Within DFT-LDA, IrCoAl2 [P4/mmm] is found to have a volume per atom of 12.1 A^3/atom. Within PET-MAD-S 1.6 (machine-learned potential), TaNb2C3 [Immm] is found to have a volume per atom of 11.3 A^3/atom. Within GGA-PBE, Hf2SiN4 [Cc] is found to have a volume per atom of 11.7 A^3/atom. MgMn6Ga3As3 [P-6m2] (+2.4% biaxial strain in the (0001) plane) was studied in PET-OMat-S (machine-learned potential), where its volume per atom equals 14.9 A^3/atom. IrPd2NiGe2 [P-4m2] (+1.2% uniaxial strain parallel to [100]) was studied in GGA-PBEsol, where its volume per atom equals 14.3 A^3/atom. Within DFT-LDA, Ti2InN [P63/mmc] (+3% uniaxial strain along [0001]) is found to have a volume per atom of 13.8 A^3/atom. PtNi7Ge2Si6 [Pm] ((010) biaxial strain, ε = +1.2%) was studied in MACE-MPA-0 (machine-learned potential), where its volume per atom equals 13.0 A^3/atom. Sn2GeSi [Pmm2] was studied in DFT-LDA, where its volume per atom equals 26.9 A^3/atom. In4AlSb5 [I-4] was studied in GGA-PBE, where its volume per atom equals 35.1 A^3/atom. Within MACE-MPA-0 (machine-learned potential), m-ZrO2 ((001) biaxial strain, ε = +0.75%) is found to have a volume per atom of 12.4 A^3/atom. As measured, unstrained ZrO2 (P21/c) has a volume of 11.72 Å³/atom (diffraction). Within PW91, NbP [Fm-3m] is found to have a volume per atom of 16.5 A^3/atom. AlB3N4 [Pmm2] (at 4.5 GPa) was studied in GFN1-xTB (tight binding), where its volume per atom equals 9.2 A^3/atom. Within GGA-PBE, Ga2NAs [R3m] (-0.75% uniaxial strain parallel to [1-100]) is found to have a volume per atom of 17.4 A^3/atom. Within optB86b-vdW, SiC2 [P-3m1] (+1% biaxial strain in the (0001) plane) is found to have a volume per atom of 9.4 A^3/atom. Within GGA-PBE, beta-cristobalite SiO2 [I-42d] (at 7.5 GPa) is found to have a volume per atom of 12.3 A^3/atom. Measurements on SiO2 (P3221) at ambient pressure find a volume of 13.03 Å³/atom (diffraction). AgCuNiIn [F-43m] was studied in GGA-PBE, where its volume per atom equals 15.5 A^3/atom.